Simulation summary

PBE predicts that In (C2/m, monoclinic) has a mean density of states in a window of roughly ±0.4 eV centred on EF of 0.497 states/eV per atom and a largest normal-mode wavenumber at the simulation cell's Brillouin-zone center of 110.6 cm-1.
PBE gives ordered Ta₀.₅Nb₀.₅N (Imm2, orthorhombic) a mean density of states in a window of roughly ±0.4 eV centred on EF of 0.090 states/eV per atom.
r2SCAN predicts that As₂CaCoPd (P4̄m2, tetragonal) has a mean density of states in a window of roughly ±0.4 eV centred on EF of 0.463 states/eV per atom and a maximum atom-resolved spin moment of 1.639 μ_B.
WC gives η′-Cu₆Sn₅ a mean density of states in a window of roughly ±0.4 eV centred on EF of 0.326 states/eV per atom.
WC predicts that MnTe (Cmcm) has a mean density of states in a window of roughly ±0.4 eV centred on EF of 0.500 states/eV per atom and a maximum atom-resolved spin moment of 3.840 μ_B. In experiments on MnTe (P63/mmc), the ordered moment is 4.35 μB (single crystal, for Mn, single-crystal neutron diffraction at 90 K).
PBE predicts that C₃Hf₂V (P2/m, monoclinic) has a mean density of states in a window of roughly ±0.4 eV centred on EF of 0.348 states/eV per atom.
r2SCAN gives Ge₂Si₆Ti₂VZr (C2, monoclinic) (remark: doubtful: the average over energy may be far from the value at the Fermi level itself, and can even change the other way) a mean density of states in a window of roughly ±0.4 eV centred on EF of 0.291 states/eV per atom.
revPBE+D3(BJ) predicts that Sb (P4/mmm) has a mean density of states in a window of roughly ±0.4 eV centred on EF of 0.513 states/eV per atom.
optB88-vdW gives C₈Ta₇Zr (P2/m, monoclinic) (external pressure of 2.5 GPa) a mean density of states in a window of roughly ±0.4 eV centred on EF of 0.315 states/eV per atom.
PBE gives CoNi₃Si₈ (Cmmm, orthorhombic) (-3% [001] uniaxial strain) a mean density of states in a window of roughly ±0.4 eV centred on EF of 0.225 states/eV per atom, a strain-induced change in total energy of 7.054 meV atom⁻¹ and a σ (uniaxial, tension positive) of -5.067 GPa.
PBEsol predicts that Si5GeSb8 (Pm) (remark: doubtful) has a mean density of states in a window of roughly ±0.4 eV centred on EF of 0.294 states/eV per atom.
PW91 predicts that orthorhombic GeNi (Pnma, orthorhombic) has a mean density of states in a window of roughly ±0.4 eV centred on EF of 0.313 states/eV per atom.
LDA predicts that Ag₇CuNi₄Sn₄ (Pm, monoclinic) (-1% (010) biaxial strain) has a mean density of states in a window of roughly ±0.4 eV centred on EF of 0.449 states/eV per atom.
WC predicts that CNNbTa (P3m1, trigonal) has a mean density of states in a window of roughly ±0.4 eV centred on EF of 0.502 states/eV per atom.
PBE+D3 gives CGe₈Sn₃ (Pm, monoclinic) a mean density of states in a window of roughly ±0.4 eV centred on EF of 0.149 states/eV per atom.
PBE+D3(BJ) predicts that SnPt3Se8 (C2/m) (+1% biaxial strain in the (100) plane) has a mean density of states in a window of roughly ±0.4 eV centred on EF of 0.230 states/eV per atom, a strain-induced change in total energy of 2.006 meV atom⁻¹ and a mean in-plane normal stress in the tension-positive convention of 1.507 GPa.